First-principles data

With rMS-RPBEl, we obtain for LiTiPt6 [P4/mmm] a DOS within ~0.2 eV of E_F of 0.712 states/eV per atom. Calculations on FeCo2PtN [P4/mmm] (under an applied pressure of 6 GPa) with LDA yield a DOS within ~0.2 eV of E_F of 0.967 states/eV per atom, a DOS spin polarization near E_F of -45.35 % and a largest local magnetic moment (spin contribution) of 2.399 μB. With r2SCAN, we obtain for Fe2In [P-3m1] a DOS within ~0.2 eV of E_F of 0.338 states/eV per atom, an average Fermi velocity of 6.542 10⁵ m/s, a DOS spin polarization near E_F of -1.27 %, a G_Hill of 55.01 GPa, a Hill-averaged Young's modulus of 144.7 GPa and a single-crystal elastic constant C11 of 238.4 GPa. With LDA, we obtain for CaCoNiGe2 [I-4m2] a DOS within ~0.2 eV of E_F of 0.786 states/eV per atom and a largest local magnetic moment (spin contribution) of 0.000 μB. With SCAN, we obtain for yttrium monophosphide (YP) [Cmcm] a DOS within ~0.2 eV of E_F of 0.056 states/eV per atom. Calculations on Ir3Pt2Al5 [P4/mmm] (under biaxial strain of +2% in the (001) plane) with LDA yield a DOS within ~0.2 eV of E_F of 0.287 states/eV per atom and a mean in-plane stress (negative in compression) of 2.332 GPa. Calculations on Ga4AsBi3 [R3m] with r2SCAN yield a DOS within ~0.2 eV of E_F of 0.077 states/eV per atom. Calculations on 3R-tantalum(IV) selenide (under an applied pressure of 4 GPa) with HISS yield a DOS within ~0.2 eV of E_F of 0.596 states/eV per atom and an average Fermi velocity of 3.573 10⁵ m/s. With revTPSS, we obtain for Mg2Al [P21/m] a DOS within ~0.2 eV of E_F of 0.447 states/eV per atom and an energy per atom referenced to the C2/c structure of 8.00 meV atom⁻¹. Calculations on hcp cobalt metal [P63/mmc] (-2.4% axial strain in the [1-100] direction) with TM yield a DOS within ~0.2 eV of E_F of 0.843 states/eV per atom, a DOS spin polarization near E_F of -66.11 %, a largest local magnetic moment (spin contribution) of 1.635 μB, an energy difference ΔE with respect to the unstrained lattice of 5.260 meV atom⁻¹ and a uniaxial normal stress (compression negative) of -6.193 GPa. As measured, unstrained Co (P63/mmc) has an ordered moment of 1.71 μB (powder, for Co). Calculations on Ru3Ni2Cu [P4mm] (under biaxial strain of -2.25% in the (001) plane) with WC yield a DOS within ~0.2 eV of E_F of 1.221 states/eV per atom. Calculations on SrMg2Au2Al2 [R-3m] with TPSS yield a DOS within ~0.2 eV of E_F of 0.536 states/eV per atom. Calculations on Sc2PdAuGa4 [Amm2] with WC yield a DOS within ~0.2 eV of E_F of 0.271 states/eV per atom. With LDA, we obtain for cubic strontium molybdenum trioxide a DOS within ~0.2 eV of E_F of 0.363 states/eV per atom. Calculations on ZrCuGe [I4/mmm] with SCAN yield a DOS within ~0.2 eV of E_F of 0.294 states/eV per atom. Calculations on HfTaZr2Ge2 [P4mm] with PBEsol yield a DOS within ~0.2 eV of E_F of 0.642 states/eV per atom, a G_Hill of 53.59 GPa, a Hill-averaged Young's modulus of 143.0 GPa, a single-crystal elastic constant C11 of 184.9 GPa, a single-crystal elastic constant C12 of 145.4 GPa and a single-crystal elastic constant C13 of 81.99 GPa. With vdW-DF3-opt1, we obtain for Zr3Co2Cu [P4/mmm] a DOS within ~0.2 eV of E_F of 0.985 states/eV per atom. Calculations on Ta4Pt5Pd [P4/mmm] (+1.5% axial strain in the [100] direction) with HSE06 yield a DOS within ~0.2 eV of E_F of 0.524 states/eV per atom and a uniaxial normal stress (compression negative) of 5.521 GPa. With PBEsol, we obtain for ScTa6Nb2 [P-3m1] (+1% axial strain in the [11-20] direction) a DOS within ~0.2 eV of E_F of 1.250 states/eV per atom, an energy difference ΔE with respect to the unstrained lattice of 0.695 meV atom⁻¹ and a uniaxial normal stress (compression negative) of 1.274 GPa. With PBEsol, we obtain for ZrFeRu4 [F-43m] (on the lattice of ZrFeCo4) a DOS within ~0.2 eV of E_F of 1.151 states/eV per atom, a DOS spin polarization near E_F of -1.33 % and a largest local magnetic moment (spin contribution) of 2.531 μB. Calculations on cobalt disilicide (CoSi2) [C2/m] (cell parameters taken from CoGe2) with PBEsol yield a DOS within ~0.2 eV of E_F of 0.460 states/eV per atom, a G_Hill of 52.84 GPa, a Hill-averaged Young's modulus of 132.1 GPa, an isotropic Poisson ratio (VRH) of 0.250, a polycrystalline longitudinal elastic wave velocity v_l of 5.917 km s⁻¹ and a shear sound speed (polycrystalline) of 3.417 km s⁻¹. In the lab, unstrained CoSi2 (Fm-3m) shows a Young's modulus of 160 GPa. With r2SCAN, we obtain for YIr2Si2 [P4/nmm] a DOS within ~0.2 eV of E_F of 0.467 states/eV per atom. With HSE06, we obtain for CaPdAs [P-6m2] a DOS within ~0.2 eV of E_F of 0.342 states/eV per atom and an average Fermi velocity of 8.385 10⁵ m/s. Calculations on Cd5Se4Te [Immm] with PBEsol yield a DOS within ~0.2 eV of E_F of 0.227 states/eV per atom.